First-principles data

NaGeAs [R3m] / PBEsol (remark: doubtful: the gap is so narrow that the bands may be inverted) / electron effective mass: 0.24 mₑ
Sc3MoRu4 [P4/mmm] / HSE06 / compression modulus: 176 GPa
monoclinic Ga2S3 [Cc], -1.5% uniaxial strain along [010], other dimensions held / PBEsol / calculated direct band gap: 1.768 eV [lab value: unstrained Ga2S3 (monoclinic, Cc): band gap 3.05 eV (single crystal, 300 K, thermoreflectance)]
rhombohedral KBiSSe [#160] / mTASK / electron effective mass: 0.30 mₑ
orthorhombic Ag3Bi [#59] / MACE-MPA-0 (machine-learned potential) / Debye temperature Θ_D from the average sound velocity: 130.6 K
tetragonal Rh2PdAuNi4Ge4 [#107], +1.6% biaxial strain in the (001) plane / r²SCAN / density of electronic states g(E) within roughly 0.4 eV on either side of the Fermi level: 0.329 states/eV per atom / energy relative to the unstrained structure: 5.438 meV/atom / mean in-plane stress (negative in compression): 3.846 GPa
paraelectric barium aluminate, -1.5% uniaxial strain along [1-100] / r2SCAN+rVV10 / V/N: 14.6 Å^3/atom [lab value: unstrained BaAl2O4 (P6322): volume 14.82 Å³/atom (diffraction)]
orthorhombic Ni2AuSn [#63] / r²SCAN / electron-phonon coupling parameter: 0.332 / electron mean free path (EMFP) at 300 K: 7.381 nm
cubic Ga3Al [#221] / PBEsol / density of electronic states g(E) within roughly 0.2 eV on either side of the Fermi level: 0.421 states/eV per atom / polarization-averaged intraband plasma energy: 12.17 eV / bulk resistivity × MFP, directional mean: 5.310 10⁻¹⁶ Ω m²
Pd2CuAl [I4/mmm] / r²SCAN / ρ: 9.278 g/cm³ / average distance from each atom to its closest neighbor: 2.619 Å / cell length a: 4.022 Å / lattice parameter c: 6.712 Å / ⟨d⟩ from the Pd site to its 12 NNs: 2.694 Å
GeSi6C [P3m1], +1% biaxial strain in the (0001) plane / PET-MAD-S 1.6 (machine-learned potential) (remark: without LO-TO splitting) / highest optical phonon frequency at Γ: 663 1/cm
SrHfV2O8 [C2/m], +0.75% uniaxial strain along [001] / r²SCAN / cell length a: 8.717 Å / unit-cell parameter b: 5.720 Å / lattice parameter c: 7.399 Å / ρ: 4.466 g/cm³ / average distance from each atom to its closest neighbor: 1.801 Å / shortest O–X distance (X in the first shell): 1.646 Å
rhombohedral NaCeSe2 [#166] / r²SCAN / V/N: 28.0 Å^3/atom
triclinic ScAsS3Se [#1] / PBEsol / electron effective mass: 0.87 mₑ
trigonal RbInW2O8 [#164] / HSE06 / calculated direct band gap: 6.361 eV
tetragonal Cu2AlGaTe4 [#82] / PET-OMAD-S (machine-learned potential) / compression modulus: 54 GPa
monoclinic Y4Ga3Si [#8] / PET-OMat-S (machine-learned potential) / compression modulus: 71 GPa
monoclinic Sn2Te2S [#12] / r²SCAN / density of electronic states g(E) within roughly 0.4 eV on either side of the Fermi level: 0.406 states/eV per atom
CaSc2Te3 [P-3m1] / PBEsol / basal-plane ρλ: 19.45 10⁻¹⁶ Ω m² / out-of-plane (c-axis) ρλ product: 111.7 10⁻¹⁶ Ω m² / Poisson's ratio (Voigt–Reuss–Hill average): 0.281 / polycrystalline longitudinal elastic wave velocity v_l: 4.256 km/s / transverse elastic wave velocity in the polycrystal: 2.347 km/s / Debye temperature Θ_D from the average sound velocity: 261.6 K
trigonal Cd2Sn2SSe3 [#156] / r²SCAN / lowest optical phonon frequency at Γ (imaginary shown as negative): -26.90 1/cm
Ti4Pt [R-3m] / PBEsol+DMFT / largest lasting magnetic moment of any d shell in the paramagnetic regime: 0.259 Bohr magnetons / largest equal-time local magnetic moment of any d shell: 1.688 Bohr magnetons / quasiparticle mass enhancement factor m*/m_b: 1.244
tetragonal Mo2RuRh3Si2 [#107] / MS-PBEl (remark: doubtful: the cell and its end members may not have kept one structure) / alloy formation enthalpy from the P4/mmm parent compounds MoRu2Si and MoRh2Si: -21.85 meV/atom
half-Heusler ScRhTe / HSE12 / calculated band gap: 1.20 eV
Hg3ZnSeSTe2 [Amm2] / PET-MAD-S 1.6+D3(BJ) (machine-learned potential) / V/N: 29.2 Å^3/atom
Ba3GeO [Imma] / r²SCAN / cell length a: 7.578 Å / unit-cell parameter b: 10.80 Å / lattice parameter c: 7.579 Å / ρ: 5.362 g/cm³ / average distance from each atom to its closest neighbor: 2.838 Å
trigonal Ru2TaNbN4 [#156] / HSE06 (remark: doubtful: it includes the strain energy of another functional's geometry) / formation enthalpy: -0.18 eV/atom
tetragonal Cu2GaBS4 [#82], +1.5% uniaxial strain along [100] / rev-vdW-DF2 / calculated band gap: 1.67 eV
zinc-blende magnesium selenide [#216] / WC (remark: doubtful: it includes the strain energy of another functional's geometry) / energy relative to the NiAs-type phase: 41.03 meV/atom
monoclinic CsNO2 (cesium nitrite) [#5] / GAM / formation enthalpy: -0.88 eV/atom [lab value: CsNO2 (Pm-3m): formation enthalpy -85 kcal/mol (298 K)]
rock-salt barium oxide [#225], +0.8% uniaxial strain along [001] / HSE06 / V/N: 21.2 Å^3/atom
trigonal Sn2PbSi [#156], at 3 GPa / HSE06 / density of electronic states g(E) within roughly 0.2 eV on either side of the Fermi level: 0.103 states/eV per atom
orthorhombic Mg2HfO4 [#74] / r²SCAN / V/N: 11.7 Å^3/atom